| Crystal | Space group | System | Functional | Remark | Result | measured |
|---|---|---|---|---|---|---|
| AlAgS2 | P3m1 | - | PET-MAD-S 1.6 (machine-learned potential) | - | energy relative to the I-42d phase 71.15 meV/atom | - |
| In2AlGaP3As | Cm | -1% biaxial strain in the (010) plane | PBEsol | doubtful | relative permittivity εr (electronic contribution, averaged over directions) 10.80; isotropically averaged refractive index n(λ → ∞) 3.287 | - |
| NiSrBa2O4 | C2/c | - | r2SCAN | - | volume per atom 17.4 Å³/atom | - |
| LiAu3Y4 | P4/mmm | - | HSEsol | - | density of electronic states g(E) within roughly 0.2 eV on either side of the Fermi level 0.459 states/eV per atom | - |
| 6H-SiC | P63mc | biaxially strained by +1% in the (10-10) plane | r2SCAN | without LO-TO splitting | highest-frequency Γ mode without LO–TO splitting 933 cm^-1 | unstrained SiC (3C (zinc blende), F-43m): highest zone-centre phonon = 797.5 cm⁻¹ (292 K, FTIR reflectance) |
| Ti2S | P63/mmc | lattice parameters set to Hf2S values | PBEsol | - | density of electronic states g(E) within roughly 0.2 eV on either side of the Fermi level 0.948 states/eV per atom | - |
| MoW2TaP4 | P-6m2 | - | HSE06 | - | density of electronic states g(E) within roughly 0.2 eV on either side of the Fermi level 0.332 states/eV per atom | - |
| BaAgSn | Imm2 | - | rev-vdW-DF2 | - | density of electronic states g(E) within roughly 0.2 eV on either side of the Fermi level 0.364 states/eV per atom | - |
| TiTa4 | R-3m | -3.6% biaxial strain in the (0001) plane | PBEsol | - | frequency of the lowest Γ-point optical mode (negative values denote imaginary frequencies) 100.5 cm^-1 | - |
| SnAlRe | I4mm | - | SOGGA | - | elastic constant C33 321.6 GPa; elastic constant C44 159.2 GPa; Poisson's ratio (Hill) 0.215; polycrystalline longitudinal elastic wave velocity vl 5.611 km/s; aggregate shear-wave velocity VS 3.382 km/s; θD^el 440.8 K | - |
| TiSc2O5 | Cmc21 | - | HSE06 | without LO-TO splitting | highest-frequency Γ mode without LO–TO splitting 949 cm^-1 | - |
| NaAuF6 | R-3m | at 1.5 GPa | mBEEF | - | volume per atom 12.9 Å³/atom | - |